DFT results

When Si3GeC4 (space group Cm) (Cm order with 38% unlike pairs) is calculated with DFT (LDA) (remark: doubtful: it includes the strain energy of another functional's geometry), the formation energy from the elements is -0.09 eV atom⁻¹. When tetragonal K2SF2Cl4 (space group I4/mmm) is calculated with DFT (r2SCAN), the cell volume per atom is 23.0 Å^3/atom. When Ca6Fe2O (space group Fm-3m) is calculated with PET-OMat-S (machine-learned potential) (remark: without LO-TO splitting), the highest optical phonon frequency at Γ is 291 cm-1. We ran OFR2 on monoclinic C26H16O2 (space group P21/c) (+3% biaxial strain in the (010) plane, other dimensions held) and found that its calculated bandgap energy is 1.96 eV. We ran DFT (PBEsol) on TiNb5Ir2 (space group P-4m2) and found that its cell volume per atom is 16.4 Å^3/atom. We ran DFT (PBEsol) on Zr5In3 (space group Cmmm) and found that its formation energy from the elements is -0.30 eV atom⁻¹. We ran optPBE-vdW on trigonal NiSb4Te7 (space group P-3m1) (at 4 GPa) and found that its cell volume per atom is 28.5 Å^3/atom. We ran DFT (PBEsol) on cubic Ca2ScSbO6 (space group Fm-3m) and found that its calculated smallest direct gap is 3.854 eV. We ran revTPSS on orthorhombic SnO (stannous oxide) (space group Cmce) and found that its electron effective mass is 0.28 mₑ. When orthorhombic W2Co2Ni3 (space group Cmmm) is calculated with hybrid DFT (HSE06), the calculated bandgap energy is 0.00 eV. We ran DFT (r2SCAN) on cubic Ag3TlZrS4 (space group P-43m) (+1% biaxial strain in the (001) plane, other dimensions held) (remark: doubtful) and found that its electron effective mass is 0.54 mₑ. We ran TM on trigonal NbSn2S5Se (space group P3m1) and found that its calculated bandgap energy is 0.00 eV. When zincblende zinc(II) selenide is calculated with GW (G₀W₀@PBE), the calculated bandgap energy is 2.36 eV. When ZnSe (F-43m) is measured, the band gap is 2.69 eV. When orthorhombic C4H6I2N2Zn (space group Cmcm) is calculated with DFT (LDA), the cell volume per atom is 15.5 Å^3/atom. In experiments on it, the volume is 17.37 Å³/atom (220 K, diffraction). When CoAg3Al3 (space group R3m) is calculated with PBEsol+DMFT, the largest local d moment surviving at long times in the paramagnet is 0.584 μB, the max. instantaneous d moment is 1.492 μB and the m*/m_band is 1.673. We ran hybrid DFT (HSE06) on orthorhombic TiTa2NiSi4 (space group Pmm2) (remark: without LO-TO splitting) and found that its highest optical phonon frequency at Γ is 416 cm-1. We ran revTPSS on tetragonal Co2Ni3 (space group I4/mmm) (on the lattice of Rh2Ni3) and found that its calculated bandgap energy is 0.00 eV. We ran PET-MAD-S 1.6 (machine-learned potential) on InAlAsSb (space group P4/mmm) and found that its single-crystal elastic constant C44 is 15.54 GPa, its Poisson's ratio (Hill) is 0.309, its polycrystalline P-wave velocity is 4.063 km s⁻¹, its transverse sound velocity vt of the polycrystalline aggregate is 2.137 km s⁻¹ and its Debye temperature from elastic constants is 248.7 K. We ran DFT (LDA) on hexagonal Ti3Co2Al3 (space group P-62m) and found that its calculated bandgap energy is 0.00 eV. When tetragonal La2HfN2S2 (space group I4/mmm) is calculated with MACE-MPA-0 (machine-learned potential), the single-crystal elastic constant C44 is 36.33 GPa, the Poisson's ratio (Hill) is 0.265, the polycrystalline P-wave velocity is 4.982 km s⁻¹, the transverse sound velocity vt of the polycrystalline aggregate is 2.818 km s⁻¹ and the Debye temperature from elastic constants is 351.0 K. When cubic Mn3Ge (space group Pm-3m) (+3% shear strain between [001] and [110]) is calculated with DFT (PBEsol), the mean density of states in a window of roughly ±0.2 eV centred on EF is 1.130 states/eV per atom, the Fermi-surface average of vF is 1.846 10⁵ m/s, the spin polarization around the Fermi energy is 62.10 %, the highest spin magnetic moment among all atomic sites is 1.670 μB, the strain-induced change in total energy is 4.634 meV atom⁻¹ and the tangential stress is 4.218 GPa. In the lab, Mn3Ge (P63/mmc) shows an ordered moment of 2.5 μB (for Mn, roughly, at 100 K, by neutron diffraction, on a powder). We ran PBEsol+DMFT on cubic Sr2LuFeO6 (space group Fm-3m) (+2% biaxial strain in the (001) plane, other dimensions held) (remark: not the ground state) and found that its largest local d moment surviving at long times in the paramagnet is 2.944 μB and its max. instantaneous d moment is 3.197 μB. When monoclinic C7H8N4S (space group P21) is calculated with GLLB-SC, the directional harmonic mean hole mass ⟨1/mh*⟩⁻¹ is 5.620 mₑ. We ran PET-OMAD-S (machine-learned potential) on monoclinic MgCd3TeSe3 (space group Cm) (remark: without LO-TO splitting) and found that its highest optical phonon frequency at Γ is 273 cm-1.